Zr2PtAs2 in P63/mmc by r2SCAN meta-GGA -> mass density 9.13 g/cm3, energy relative to competing phases 125 meV atom⁻¹, E_coh 5.66 eV atom⁻¹, DOS at EF 0.17 per eV per atom
FeAu(CN)3 in P21/m, double counting: following, kelvin: 600 by PBEsol+DMFT at 600 K, paramagnetic -> PM-state E_gap (DMFT) 0.8 eV, maximum persistent local moment μ_loc (one Cartesian component, paramagnetic DMFT) 3.7 μ_B, largest DMFT instantaneous local moment m_inst along the spin quantisation axis 3.74 μ_B
dimanganese boride in P6222 by r2SCAN meta-GGA -> mean atomic volume 9.2 Å³ per atom [observed: Mn2B (I4/mcm): volume = 9.29 Å³/atom (diffraction)]
cesium auride in P-62m by r2SCAN meta-GGA -> formation energy from the elements -0.28 eV atom⁻¹
Na2HgO2 in I4/mmm by DD-r²SCANH with spin-orbit coupling -> calculated band gap 4.10 eV
Ca2HgPb in Fm-3m by r2SCAN meta-GGA -> mass density 7.11 g/cm3, energy relative to competing phases -75 meV atom⁻¹, E_coh 2.57 eV atom⁻¹
B2 nickel beryllide by DFT (PBE) -> magnetic moment per atom 0.00 Bohr magnetons per atom
CaGaSn in P3m1 by r²SCAN+rVV10 -> magnetic moment per atom 0.00 Bohr magnetons per atom
Hf6O9N2 in P1 by DFT (PBE) -> calculated band gap 3.19 eV
Ba5Ga4Se10 in Fmm2 by r²SCAN+rVV10 -> compression modulus 38 GPa
NaMgFeF6 in P-31c, gap: HSE06, wavelength: 589, thickness: 500 by r²SCAN+U with independent particles and HSE06's gap, where absorption reaches 1 per μm -> photon energy at which the absorption coefficient reaches 1 μm⁻¹ 5.63 eV
BiRhTe in P213 by r²SCAN+rVV10 -> compression modulus 108 GPa